[r²SCAN+rVV10] BaSrMg4 (P63mc): volume = 32.2 Å³/atom
[MS2] TiSiO4 (C2), +1% biaxial strain in the (001) plane: theoretical band gap = 4.24 eV
[PBE+SOC] ordered Cd₀.₅Zn₀.₅F₂, nanosheet, εxx = +3.6%, other strain components zero, x ∥ shortest lattice vector (remark: doubtful): hole mass (harmonic mean over directions) = 3.013 m_e
[LDA] BaHF (No. 216): shear modulus (Hill average) = 24.78 GPa, Young's modulus (Hill average) = 64.06 GPa, elastic constant C11 = 79.41 GPa, elastic constant C12 = 37.49 GPa, elastic constant C44 = 27.71 GPa
[SevenNet-0 (machine-learned potential)] ScIn2GaN4 (Cm), -0.5% biaxial strain in the (001) plane: volume = 14.5 Å³/atom
[r2SCAN] L12 PtCu₃: volume = 12.5 Å³/atom
[PBE] Ta₆AsP₅ (No. 189), under uniaxial strain of +3% in the [0001] direction: density of states within about 0.4 eV of the Fermi level = 0.303 states/eV per atom
[LDA] CdSiAs₂ (No. 156), under 3 GPa pressure: volume = 22.7 Å³/atom
[PBEsol] Os₂N₃F₃ (No. 5): volume = 12.2 Å³/atom
[PBEsol] NiO (No. 166), under uniaxial strain of -2.4% in the [0001] direction (remark: doubtful: the k-points may have missed a band edge, or a crossing of bands): mean electron mass = 0.91 m_e
[r2SCAN] ordered Mg₀.₂Zn₀.₈O (No. 12), -1.5% (001) biaxial strain: longest distance from Zn to its first shell of neighbours = 2.169 Å, strain normal to the (001) plane = 1.500 %
[MACE-MPA-0 (machine-learned potential)] ZrAlN (P31m): volume = 13.4 Å³/atom
[r2SCAN] ordered In₀.₅Ga₀.₅Te, nanosheet (remark: doubtful): electron affinity = 3.89 eV
[GFN1-xTB (tight binding)] AlB3N3As (P3m1): density of states within about 0.2 eV of the Fermi level = 0.264 states/eV per atom
[r2SCAN] BiSbSe₃ (No. 71): energy of formation = -0.06 eV/atom
[PBEsol] zincite (ZnO) (remark: without LO-TO splitting): top optical phonon = 532 cm-1; vs experimental value: highest zone-centre phonon 552 cm⁻¹ (the silent B1 mode, at 10 K, by inelastic neutron scattering, on a single crystal)